{"formula": "Cs2AgBiF6", "sg": "Fm-3m", "case": "neutral Ag-on-Cs antisite defect (AgCs), 30-atom supercell", "xc": "r2SCAN", "mean radial displacement of the defect's first coordination shell (positive outward) [Å]": 0.010, "displacement d_max of the most displaced host atom [Å]": 0.889}
{"formula": "PtTe", "sg": "R-3m", "case": "P on the Te site (PTe), 7.14% P doping, +1% biaxial strain in the (0001) plane", "xc": "optB88-vdW", "density of states within about 0.4 eV of the Fermi energy [states/eV per atom]": 0.481}
{"formula": "CaB2H8", "sg": "P42/m", "case": "Zn substituting for B, 25% Zn", "xc": "SCAN", "calculated largest energy gap near the Fermi level [eV]": 2.223, "calculated energy gap between occupied and unoccupied states [eV]": 0.000}
{"formula": "ordered Hf0.75Ti0.25C", "sg": "Cmmm", "case": "neutral Hf-on-Ti antisite defect (HfTi), relative to the pure elements, supercell of 32 atoms", "xc": "PBE", "formation energy [eV]": -0.4}
{"formula": "2H-molybdenum ditelluride", "case": "two-dimensional (2D) nanosheet, 2 layers thick", "xc": "LDA", "calculated smallest valence-to-conduction band gap at the same k-point [eV]": 1.187, "lab value": "bulk MoTe2 (P63/mmc): smallest direct gap = 1.03 eV (room-temperature photoluminescence)"}
{"formula": "ordered Ga0.5Al0.5N", "sg": "Pmn2_1", "case": "C on the N site (CN) (next to 1 Al and 3 Ga), 1/16 substitution", "xc": "MACE-MPA-0+D3(BJ) (machine-learned potential)", "substitution energy [eV]": 3.1}
{"formula": "MgCd2Zn3O6", "case": "film with its surfaces parallel to the (10-10) planes, t_film ≈ 10 Å, surface ∥ parent {11-20}_hex", "xc": "LDA", "electron affinity [eV]": 5.1}
{"formula": "AgCoAl", "sg": "I4mm", "case": "neutral Co vacancy (VCo), 27-atom supercell", "xc": "r2SCAN", "density of states within about 0.4 eV of the Fermi energy [states/eV per atom]": 0.549}
{"formula": "rocksalt chromium nitride (110) surface", "sg": "Fm-3m", "case": "7.2 Å slab", "xc": "PBEsol", "remark": "not the ground state; doubtful", "surface energy [J m⁻²]": 1.6}
{"formula": "MnNiTi2O6", "sg": "R3", "case": "Ga on the Ti site (GaTi) (site 1 of 2), 1/8 substitution", "xc": "PBEsol", "remark": "not the ground state", "substitution energy [eV]": 3.8}
{"formula": "Fe3Ru", "sg": "Pm-3m", "xc": "PET-OMat-S (machine-learned potential)", "G_VRH [GPa]": 105.9, "VRH-averaged elastic modulus E [GPa]": 243.7, "maximum zone-centre vibrational frequency of the computational cell [cm⁻¹]": 214.3, "mixing enthalpy (reference states: Ru and Fe, both in space group Fm-3m) [meV per atom]": 31.18, "Poisson's ratio from the Hill-averaged bulk and shear moduli": 0.150, "polycrystalline P-wave velocity [km s⁻¹]": 5.125}
{"formula": "Ni2CuZn (110) surface", "sg": "Fm-3m", "case": "4.0 Å slab", "xc": "PBEsol", "surface energy [J m⁻²]": 1.9}
{"formula": "HfTiN (100) surface", "sg": "Pmn2_1", "case": "7.8 Å slab", "xc": "PBE", "remark": "doubtful: it includes the strain energy of another functional's geometry", "surface energy [J m⁻²]": 2.4}
{"formula": "rock-salt NaF", "sg": "Fm-3m", "case": "(001) surface, 4.7 Å film", "xc": "PW91", "surface energy [J m⁻²]": 0.3}
{"formula": "BiSbBr6", "sg": "R3", "case": "two-dimensional (2D) nanosheet, number of layers: 1", "xc": "PET-OMAD-S+D3(BJ) (machine-learned potential)", "cleavage energy [J m⁻²]": 0.3}
{"formula": "tantalum pentoxide (010) surface", "sg": "Cmmm", "case": "6.5 Å slab", "xc": "PBE", "remark": "doubtful: it includes the strain energy of another functional's geometry", "surface energy [J m⁻²]": 0.6}